PBEsol predicts that Pt₄WTi₅ (P4/mmm) has a formation energy of -0.7 eV/atom.

r2SCAN predicts that TlInCl₆ (R3̄) has a formation energy of -1.1 eV/atom.

r2SCAN gives PtGe (P6₃/mmc) a density of states within about 0.2 eV of the Fermi level of 0.410 states/eV per atom, a mean Fermi velocity of 8.309 10⁵ m/s, a shear modulus (Hill average) of 51.32 GPa, a Young's modulus (Hill average) of 139.8 GPa, an elastic constant C11 of 212.3 GPa and an elastic constant C12 of 148.7 GPa.

MACE-MPA-0 (machine-learned potential) gives SmLiS₂ (R3̄m) a shear modulus (Hill average) of 23.96 GPa, a Young's modulus (Hill average) of 60.85 GPa, an elastic constant C11 of 99.79 GPa, an elastic constant C12 of 31.82 GPa, an elastic constant C13 of 20.47 GPa and an elastic constant C33 of 63.67 GPa.

PBEsol gives Mo₃TiS₂Se₄Te₂ (P3m1) (remark: doubtful: the smearing may have much effect on the result) a largest spin moment on one atom of 0.000 μB.

PBEsol gives B5AlP5As (P3m1) (+3% uniaxial strain along [11-20]) a density of states within about 0.4 eV of the Fermi level of 0.081 states/eV per atom, an energy relative to the unstrained cell of 8.062 meV/atom and a uniaxial stress, positive in tension of 7.028 GPa.

r2SCAN gives In3Ga2As5 (C2) (-1.2% biaxial strain in the (100) plane) a lattice constant a of 13.17 Å, a lattice constant b of 5.863 Å, a lattice constant c of 9.238 Å, a density of 5.548 g/cm³, a mean distance to the nearest neighbour of 2.501 Å and a shortest distance from As to its first shell of neighbours of 2.444 Å.

HISS predicts that C₁₅H₁₅N₃O₂ (P1̄) (at 3 gigapascals) has a computed band gap of 2.0 eV.

HSE06 gives Al₄In₃P₄As₃ (R3m) a lattice constant a of 4.050 Å, a lattice constant c of 69.91 Å, a density of 4.019 g/cm³, a mean distance to the nearest neighbour of 2.455 Å, a shortest distance from P to its first shell of neighbours of 2.374 Å and a longest distance from P to its first shell of neighbours of 2.555 Å.

r2SCAN gives beta-Nb₂C (uniaxial strain ε = -1% along [112̄0]) a volume of 14 Å³/atom.

HSE06 predicts that Cu₂O (Fm3̄m) has a volume of 11 Å³/atom. When Cu2O (Pn-3m) is measured, the volume is 12.97 Å³/atom (diffraction).

HSE06+D3(BJ) predicts that La2SbBr2 (P-3m1) has a computed band gap of 0.0 eV.